DFT results

ordered Cd0.4Hg0.2Zn0.4S in R3m, (11-20) face, film thickness 4.0 Å by r²SCAN => electron affinity 3.72 eV
Cd2Hg2ZnS5 in Imm2, (100) surface, 4.1 Å film by revPBE+D3 => electron affinity 3.78 eV
ordered Sn0.5Si0.5O2 in Cmmm, (0 1 0) face, film thickness 12.9 Å by GGA-PBEsol => electron affinity 5.82 eV
ordered Hf0.5Ti0.5O2 in I-4m2, (1 0 0) face, film thickness 5.8 Å by GGA-PBEsol => electron affinity 4.05 eV
alpha-cristobalite silica, (0 0 1) face, film thickness 5.3 Å by r²SCAN => electron affinity 3.96 eV; vs lab value: SiO2 (phase not stated): electron affinity 0.9 eV
ordered Na2S0.5Se0.5 in P4/mmm, (1 0 1) face, film thickness 11.5 Å by HSE06@PBE => electron affinity 1.57 eV
Nb2SeS3Br4 in Cm, sheet, 3 layers by optB88-vdW => electron affinity 4.39 eV
monoclinic zirconia in P2_1/c, (0 1 0) face, film thickness 10.5 Å by revPBE => electron affinity 1.53 eV; vs lab value: ZrO2 (phase not stated): electron affinity 2.4 eV
bismuth telluroiodide in P6_3mc, atomically thin sheet, N = 4 layers by rVV10 (remark: doubtful) => electron affinity 4.08 eV
CaPbF4 in P2_1/m, (0 1 0) face, film thickness 5.6 Å by HSE06@PBE => electron affinity 1.39 eV
ordered AlP0.2As0.8 in Imm2, (1 0 0) face, film thickness 6.0 Å by HSE06@PBE => electron affinity 4.88 eV
sodium aurate in C2/m, (1 0 0) face, film thickness 11.9 Å by PBE0@PBE => electron affinity 3.87 eV
Ga3P2As in P3m1, (11-20) face, film thickness 7.8 Å by GGA-PBEsol => electron affinity 4.18 eV
CsCl-type rubidium iodide in Pm-3m, (1 1 0) face, film thickness 12.3 Å by PBEsol+D3 => electron affinity 1.43 eV; vs lab value: RbI (Fm-3m): electron affinity 1.2 eV
B2AsSb in P3m1, (11-20) face, film thickness 7.1 Å by LAK => electron affinity 4.13 eV
WSSe, P on the S site in a sheet, 1 out of 12 by GGA-PBE (remark: doubtful) => electron affinity 4.89 eV
B1 lead sulfide, (0 0 1) face, film thickness 8.9 Å by GGA-PBEsol => electron affinity 3.56 eV; vs lab value: PbS (Fm-3m): electron affinity 4.6 eV (300 K)
Sb2STe2, neutral S monovacancy in a sheet, supercell size: 35 atoms by GGA-PBEsol (remark: doubtful) => electron affinity 4.83 eV
Bi2Te2Se, neutral Bi-on-Te antisite in a sheet, 35-atom cell by HSEsol (remark: doubtful) => electron affinity 5.61 eV
ordered ZnS0.8Te0.2 in I-4m2, (1 0 0) face, film thickness 4.0 Å by GGA-PBE => electron affinity 3.34 eV
ordered Zr0.5Ti0.5O2 in C2, (1 0 0) face, film thickness 4.9 Å by GGA-PBEsol => electron affinity 4.04 eV
chromium(III) oxychloride in Pmmn, atomically thin sheet, N = 2 layers by HSE => electron affinity 4.23 eV
GeBi2Te4 in R3m, atomically thin sheet, 1-layer by DFT-LDA (remark: doubtful) => electron affinity 4.36 eV
ordered GaAs0.4Sb0.6 in R3m, (11-20) face, film thickness 6.4 Å by GGA-PBEsol => electron affinity 4.50 eV
ordered In0.25Ga0.25Al0.5P in Cm, (0 1 0) face, film thickness 9.8 Å by vdW-DF-cx => electron affinity 4.38 eV
orthorhombic germanium selenide, atomically thin sheet, 1-layer by revPBE => electron affinity 3.22 eV; vs lab value: GeSe (Pnma): electron affinity 4.27 eV (ionisation energy less the band gap)
3C-silicon carbide, (1 1 0) face, H-capped slab of thickness 4.6 Å by DFT-LDA => electron affinity 2.84 eV
Hf2ZrS4Te2 in C2/m, atomically thin sheet, N = 2 layers by PBE+D3(BJ) => electron affinity 5.11 eV
lanthanum tantalate in P2/c, (0 1 0) face, film thickness 11.3 Å by r²SCAN => electron affinity 2.61 eV
GeAsSe, sheet by GGA-PBE => electron affinity 3.89 eV
Mg2CdO3 in Immm, (0 1 0) face, film thickness 4.5 Å by revPBE => electron affinity 2.98 eV
SnHfO3 in R-3, atomically thin sheet, N = 2 layers by HSE06@PBE => electron affinity 2.10 eV